| crystal | symmetry | case | experimental value | functional | remark | valence band maximum below the vacuum level [eV] |
|---|---|---|---|---|---|---|
| ordered Sc0.5Ga0.5N | R-3m, #166 | (10-10) surface, film thickness 5.4 Å | - | SCAN | doubtful: the cells may differ in a second way, such as a distortion that only some of them made, so their differences needn't come from the stated change | 3.72 |
| LaBa2TaO6 | C2/m, #12 | (010) surface, film thickness 12.1 Å | - | GGA-PBEsol | - | 4.97 |
| rhombohedral GeSe | - | (11-20) surface, film thickness 15.7 Å | GeSe (orthorhombic (GeS-type, Pnma)): ionisation energy 5.47 eV (photoemission) | TPSS | - | 4.76 |
| HfSn2Se6 | C2/m, #12 | 2D form, 1L | - | PBE+D3(BJ) | - | 5.81 |